Simulation summary

Formula  Symmetry  Case  Functional  Remark  Result  expt.
magnesium boronitride (Mg₃BN₃)  P4/mmm, No. 123  -0.75% biaxial strain in the (100) plane  M11  -  calculated smallest direct gap 6.362 eV  -
CuGaP₂Se₆  P3̄1c, No. 163  on the lattice of AgGaP2Se6  HSE06+D3  -  calculated smallest direct gap 1.308 eV  -
Ba₂TiGeO₆  P4/mmm, No. 123  -  vdW-DF-C09  -  calculated smallest direct gap 2.192 eV  -
bismuthyl fluoride (BiOF)  P3m1, No. 156  -  HSE06+D3  doubtful: it relaxed to a cell whose proportions differ from the given one's by over 8%  calculated smallest direct gap 4.002 eV; median energy of the optical transitions 7.945 eV  BiOF (P4/nmm): band gap 3.64 eV (optical gap)